Calculated properties

| formula | symmetry | experimental value | method | remark | result |
|---|---|---|---|---|---|
| orthorhombic Cs2CoSiO4 | No. 36 | - | r2SCAN+U | - | calculated lowest direct bandgap 3.59 eV |
| orthorhombic Ba2FeO4 | No. 64 | - | r2SCAN+U | - | calculated lowest direct bandgap 1.27 eV |
| rhombohedral Rb3Zn2F7 | No. 160 | - | r²SCAN | - | mass density 3.51 g/cm3; E_coh per atom 3.60 eV/atom |
| ScZrPd2 | Fm-3m | - | r²SCAN | - | net magnetization 0.00 Bohr magnetons per atom |
| cubic Ti3FeOs4 | No. 229 | - | r²SCAN | - | maximum local moment m_max 3.21 μB; saturation magnetic polarisation J_s 0.00 T; spin polarization ratio at the Fermi energy (absolute value) 0.0 %; energy advantage of parallel spin alignment over the best alternative arrangement -68 meV per magnetic atom |
| AlAsO4 | Cmmm | AlAsO4 (alarsite, P3121): density 3.32 g/cm³ | r²SCAN | - | mass density 5.13 g/cm3; E_coh per atom 5.14 eV/atom |
| RbCrCl3 | P21/c | - | r2SCAN+rVV10 | - | maximum local moment m_max 3.38 μB; saturation magnetic polarisation J_s 0.00 T; energy advantage of parallel spin alignment over the best alternative arrangement -6 meV per magnetic atom |
| orthorhombic FrKS3 | No. 36 | - | r2SCAN+rVV10 | - | cell volume per atom 30.9 Å3/atom |
| tetragonal Be5Ga2Te8 | No. 119 | - | HSE | - | calculated lowest direct bandgap 1.09 eV |
| rock-salt ScS | Fm-3m | formation enthalpy -413 kJ/mol (powder, 298 K, mass-loss Knudsen effusion) | r2SCAN+D4 | - | formation energy per atom -2.16 eV/atom |
| orthorhombic Co8P | No. 65 | - | r²SCAN | the magnetic order is undecided | net magnetization 1.41 Bohr magnetons per atom |
| orthorhombic LaZnNTe | No. 33 | - | r²SCAN | - | formation energy per atom -1.13 eV/atom |